- C12H12N10O10S2Zn [P-1]: r2SCAN+rVV10 shifted to the HSE06 gap direct optical absorption onset E_onset at 1 μm⁻¹ 5.11 eV, theoretical energy difference ΔE (absorption onset minus band gap) 0.12 eV, direct optical absorption onset E_onset at 10 μm⁻¹ 5.57 eV, direct absorption coefficient at 589 nm 0.00 per μm, ideal solar conversion efficiency of a 0.5 micron thick PV cell without phonon-assisted absorption 0.0 %
- BiGaCa2Sb [Pmmn]: r2SCAN+rVV10 average Bader volume of Ca 15.4 Å3, average Bader volume of Ga 26.4 Å3, average Bader volume of Bi 40.2 Å3, average Bader volume of Sb 44.9 Å3
- Ga2CaS4 [Cccm]: r2SCAN meta-GGA Ga 4s orbital occupancy per atom 0.9, centre of gravity of the occupied Ga 4s states with respect to the top of the valence band -7.02 eV, Ga 4p orbital occupancy per atom 1.7, S 3p orbital occupancy per atom 4.8, centre of gravity of the occupied S 3p states with respect to the top of the valence band -1.99 eV
- HfTi2Ni3PdAs4 [Pm]: r2SCAN meta-GGA unscreened plasma frequency 0.95 eV, Fermi velocity vF (rms) 1.87 ×10⁵ m/s, resistivity–mean free path product (ρλ) 111 ×10⁻¹⁶ Ω m², smallest intraband plasma frequency 0.64 eV, highest plasma frequency ωp in any direction 1.16 eV, figure of merit ρλ along the optimal transport axis 74.9 ×10⁻¹⁶ Ω m²
- V2YbGdO8 [I-4m2]: r2SCAN meta-GGA EFG Vzz (Gd) 9.08 ×10²¹ V/m², asymmetry parameter of the electric field gradient at Gd 0.01, Gd NQCC (absolute value) 279 MHz, position of the highest-frequency peak in the gadolinium NQR spectrum 139 MHz
- ReAgF6 [R-3]: r2SCAN meta-GGA V/N 15 Å³ per atom
- AlAg6Mg8 [R-3]: r2SCAN meta-GGA reflectivity at 450 nm 62 %, reflectivity at 550 nm 65 %, reflectivity at 633 nm 71 %, reflectivity at 650 nm 73 %
- RbAg2SbS4 [P3221]: r2SCAN+rVV10 V/N 26 Å³ per atom; vs observed: volume 26.49 Å³/atom (diffraction)
- In2PtBaGe [I4mm]: r2SCAN meta-GGA worst-axis resistivity scaling figure of merit ρ0 × λ 18.0 ×10⁻¹⁶ Ω m²
- BiAg2Mg [P4/mmm]: r2SCAN meta-GGA shortest Ag–Ag bond length 2.78 Å, shortest Mg–Ag distance 2.91 Å, shortest Ag–Bi distance 3.17 Å
- TaTl2LiS4 [C2]: r2SCAN+rVV10 electron effective mass perpendicular to the ab plane 0.62 m_0, effective electron mass in the a direction 0.85 m_0, conduction-band effective mass along b 1.5 m_0
- Ag10YCa [Pmmm]: r2SCAN meta-GGA Y 4d orbital occupancy per atom 2.0, centroid of the occupied Y 4d PDOS (EF = 0) -2.22 eV, Ag 4d orbital occupancy per atom 9.9, centroid of the occupied Ag 4d PDOS (EF = 0) -4.94 eV
- ZnSiAsP [I212121]: HSE06 hybrid DFT theoretical band gap Eg 1.8 eV
- MgTlP [R-3m]: r2SCAN+rVV10 Tl 6s partial density of states at the Fermi level per eV per Tl atom 0.017, Tl 6p partial density of states at the Fermi level per eV per Tl atom 0.077, P 3p partial density of states at the Fermi level per eV per P atom 0.044
- Ba6Sb2PS [P21/c], recoil-free γ-ray resonance absorption by antimony-121: r2SCAN+rVV10 δ(Sb) relative to InSb 0.95 mm/s, antimony nuclear quadrupole coupling e²Qq 2.38 mm/s, EFG Vzz (Sb) -5.44 ×10²¹ V/m², asymmetry parameter of the electric field gradient at Sb 0.69
- CoZnAg2F6 [P21/c]: r2SCAN+U elastic tensor component C44 25.8 GPa, elastic tensor component C55 24.8 GPa, elastic tensor component C66 24.7 GPa, elastic tensor component C15 0.0 GPa, elastic tensor component C25 -1.0 GPa, elastic tensor component C35 0.5 GPa
- Ti2CrLi2S6 [C2/m]: r2SCAN meta-GGA shortest Cr–S distance 2.42 Å, shortest Ti–S distance 2.42 Å, shortest Li–S distance 2.57 Å
- RhBa6P2Br3 [C2/m]: r2SCAN+rVV10 Br 4p orbital occupancy per atom 5.8, centre of gravity of the occupied Br 4p states with respect to the top of the valence band -4.07 eV
- HgAgTlS2 [C2/m]: r2SCAN+rVV10 mh* along b 0.31 m_0, mh* at 2° from [10−1] 0.56 m_0, mh* (22° from c*) 2.8 m_0
- Ca6SbAs2I3 [C2/m]: r2SCAN+rVV10 theoretical band gap Eg 1.6 eV
- SnF2 [Cc]: r2SCAN meta-GGA bandgap (r2SCAN, SOC not included) 3.40 eV
- NpScNdO6 [P-31c]: r2SCAN meta-GGA electron effective mass in the ab plane 17 m_0, electron effective mass along c 28 m_0
- Ru8YLa3P8 [P4/mmm]: r2SCAN meta-GGA theoretical band gap Eg 0.0 eV
- Ba3Tl4Sb4 [Immm]: r2SCAN+rVV10 unscreened intraband plasma energy 2.46 eV, minimum principal-axis bare plasma energy ħω_p,min 1.92 eV, first (lowest) plasmon energy 10.34 eV, fraction of incident sunlight absorbed by an opaque specimen 51 %, T_lum (film thickness 10 nm) 23 %, hyperbolic bandwidth 0.04 eV
- Zn5Rh2Y4 [P2/m]: r2SCAN meta-GGA reflectivity at 450 nm 53 %, reflectivity at 550 nm 60 %, reflectivity at 633 nm 63 %, reflectivity at 650 nm 64 %
- Cu3YAs2 [P-3m1]: r2SCAN meta-GGA V/N 16 Å³ per atom
- Cu3Mo2O10H2 [P21/c]: r2SCAN+U Cu 3d orbital occupancy per atom 9.1, centre of gravity of the occupied Cu 3d states with respect to the top of the valence band -3.10 eV, Mo 4d orbital occupancy per atom 3.4, centre of gravity of the occupied Mo 4d states with respect to the top of the valence band -4.01 eV, O 2p orbital occupancy per atom 4.9, centre of gravity of the occupied O 2p states with respect to the top of the valence band -2.73 eV
- Ru2Ba2P2N [C2/m]: r2SCAN meta-GGA imaginary dielectric function ε2 (interband only) at 0.5 eV 37, imaginary dielectric function ε2 (interband only) at 0.75 eV 27, imaginary dielectric function ε2 (interband only) at 1 eV 21, imaginary dielectric function ε2 (interband only) at 1.25 eV 19, imaginary dielectric function ε2 (interband only) at 1.5 eV 15, imaginary dielectric function ε2 (interband only) at 2 eV 11
- LaRhGe2 [Immm]: r2SCAN meta-GGA Ge 4s orbital occupancy per atom 1.4, centroid of the occupied Ge 4s PDOS (EF = 0) -8.48 eV, Ge 4p orbital occupancy per atom 2.7, centroid of the occupied Ge 4p PDOS (EF = 0) -2.75 eV
- Ni15Mn4Ta [P4/mmm]: r2SCAN meta-GGA worst-axis resistivity scaling figure of merit ρ0 × λ 31.8 ×10⁻¹⁶ Ω m², degree of spin polarization of the current 15 %
- Rh2VNb [P4/mmm]: r2SCAN meta-GGA shortest V–Rh distance 2.59 Å, shortest Nb–Nb bond length 2.82 Å
- ScZn11Ga [C2/m]: r2SCAN meta-GGA imaginary dielectric function ε2 (interband only) at 3 eV 24, imaginary dielectric function ε2 (interband only) at 5 eV 3.9